Calculated properties

Q: What does MVS give for WCo4Pt in F-43m?
A: The net magnetization is 1.04 μB per atom.

Task: estimate the r2SCAN result for monoclinic HfZrNb4N2 in P21/m (SL with (m, n) = (2, 2)).
Answer: ΔH_f -0.92 eV/atom

Task: estimate the LDA result for orthorhombic Sc2Zr3Ti3P4 in Pmn21 (SL with (m, n) = (2, 2)).
Answer: DOS near E_F (about ±0.4 eV) 0.709 states/eV per atom

Q: What does MACE-MPA-0 (machine-learned potential) give for tetragonal YbPd2Pt in P4/mmm?
A: The V/N is 16.9 Å³ per atom.

Task: estimate the PBEsol result for Pd2AgSn in Fm-3m.
Answer: ΔH_f -0.41 eV/atom

Q: What does r²SCAN+D3(BJ) give for monoclinic Cs2CAs2 in C2/m?
A: The static dielectric constant κ is 6.8.

Q: What does optB88-vdW give for hexagonal SrHgBi in P63mc?
A: The DOS near E_F (about ±0.4 eV) is 0.477 states/eV per atom.

Task: estimate the SCAN+rVV10 result for orthorhombic Ta3Al in Cmcm.
Answer: DOS near E_F (about ±0.4 eV) 0.587 states/eV per atom

Task: estimate the HSE06+D3(BJ) result for InAlSe3 in R3m.
Answer: computed electronic band gap 1.85 eV

Task: estimate the HSE06+D3 result for monoclinic SiGeSe2S2 in P21 (SL with (m, n) = (2, 2)).
Answer: ρ_calc 3.338 g/cm3, average nearest-neighbor distance 2.193 Å, a 6.112 Å, lattice parameter b 8.282 Å, unit cell dimension c 13.02 Å and conventional unit cell angle β 102.8 degrees

Task: estimate the PET-OMat-S (machine-learned potential) result for monoclinic Ni2GaSnAl in P2/m (SL with (m, n) = (1, 1)).
Answer: V/N 15.4 Å³ per atom

Task: estimate the PET-OMAD-S (machine-learned potential) result for monoclinic Y2AuPb in P21/m.
Answer: elastic Debye temperature θ_D 203.1 K

Q: What does HSE06+D3 give for trigonal Ga4TeSeS2 in P3m1 (SL with (m, n) = (3, 3))?
A: The computed electronic band gap is 0.99 eV.

Task: estimate the PET-OMat-S (machine-learned potential) result for monoclinic Mg2RuIrZn2 in Cm (SL with (m, n) = (2, 2)).
Answer: Hill shear modulus 46.18 GPa, Hill-averaged Young's modulus 122.5 GPa, VRH Poisson's ratio 0.327, aggregate compressional wave velocity V_P 4.553 km/s, speed of sound (shear waves, polycrystal) 2.309 km/s and elastic Debye temperature θ_D 311.7 K

Task: estimate the SevenNet-l3i5 (machine-learned potential) result for tetragonal Fe3CoAl2In2 in P4mm (SL with (m, n) = (2, 2)).
Answer: bulk modulus 155 GPa

Task: estimate the r2SCAN result for tetragonal Rb2MnBr2Cl2 in I4/mmm (SL with (m, n) = (1, 1)) (remark: not the ground state).
Answer: ΔH_f -1.93 eV/atom

Q: What does PBEsol give for α-molybdenum diboride in P6/mmm?
A: The V/N is 8.6 Å³ per atom.
When MoB2 (P6/mmm) is measured, the volume is 8.27 Å³/atom (diffraction).

Q: What does PET-OMat-S (machine-learned potential) give for tetragonal Ti2Nb2MoCo3 in P4/mmm (SL with (m, n) = (4, 4))?
A: The Hill shear modulus is 51.36 GPa, the Hill-averaged Young's modulus is 139.9 GPa, the elastic modulus C11 is 241.9 GPa, the elastic modulus C12 is 146.1 GPa, the elastic modulus C13 is 124.2 GPa and the elastic modulus C33 is 243.7 GPa.

Task: estimate the LDA result for monoclinic MgPb2SnSe2S2 in P21/m (SL with (m, n) = (2, 2)) (remark: doubtful: it includes the strain energy of another functional's geometry).
Answer: ΔH_f -0.79 eV/atom

Task: estimate the WC result for A15 V3Au.
Answer: DOS near E_F (about ±0.4 eV) 1.409 states/eV per atom

Q: What does MACE-MPA-0 (machine-learned potential) give for orthorhombic TaPd3 in Pmmn?
A: The bulk modulus is 200 GPa.

Task: estimate the HSE06 result for monoclinic Ag2SnAsP in P2/m (SL with (m, n) = (1, 1)).
Answer: computed electronic band gap 0.00 eV

Task: estimate the PBEsol result for tetragonal FeCo2Ni2 in P4/n (SL with (m, n) = (2, 2)).
Answer: net magnetization 1.40 μB per atom

Task: estimate the r2SCAN result for orthorhombic Pt2Pd2Ni2AlGa in Pmmm (SL with (m, n) = (2, 2)) (remark: doubtful).
Answer: ΔH_f -0.53 eV/atom

Task: estimate the SG4 result for epsilon1-copper germanide.
Answer: DOS near E_F (about ±0.4 eV) 0.273 states/eV per atom

Task: estimate the PET-OMat-S (machine-learned potential) result for tetragonal VFeNi2 in P4/mmm.
Answer: Hill shear modulus 106.8 GPa, Hill-averaged Young's modulus 264.1 GPa, elastic modulus C11 235.0 GPa, elastic modulus C12 119.7 GPa, elastic modulus C13 124.0 GPa and elastic modulus C33 306.5 GPa

Task: estimate the PBEsol result for orthorhombic CoAg2NiAl4 in Pmmm.
Answer: aggregate compressional wave velocity V_P 5.602 km/s, speed of sound (shear waves, polycrystal) 2.876 km/s and elastic Debye temperature θ_D 400.8 K

Q: What does r2SCAN give for orthorhombic ordered Hf1.5Ti1.5Al in Pmm2 (SL with (m, n) = (1, 1))?
A: The DOS near E_F (about ±0.4 eV) is 0.853 states/eV per atom.

Task: estimate the HSE06 result for tetragonal Fe4Ti2SiGe in P4/nmm (SL with (m, n) = (2, 2)).
Answer: ρ_calc 7.659 g/cm3, average nearest-neighbor distance 2.448 Å, a 4.006 Å, unit cell dimension c 11.34 Å, average distance between Ge and its 8 nearest neighbours 2.467 Å and average distance between Si and its 8 nearest neighbours 2.442 Å

Q: What does PET-OMAD-S+D3(BJ) (machine-learned potential) give for monoclinic MgSnN2 (magnesium tin nitride) in Cm?
A: The ΔH_f is -0.50 eV/atom.

Task: estimate the PET-OMat-S (machine-learned potential) result for ScInN2 in P-421m (2 + 2 superlattice).
Answer: Hill shear modulus 35.34 GPa, Hill-averaged Young's modulus 96.12 GPa, VRH Poisson's ratio 0.360, aggregate compressional wave velocity V_P 5.760 km/s, speed of sound (shear waves, polycrystal) 2.693 km/s and elastic Debye temperature θ_D 358.2 K

Task: estimate the PET-OMat-S (machine-learned potential) result for cubic Mo6RhGa in Pm-3.
Answer: ΔH_f -0.11 eV/atom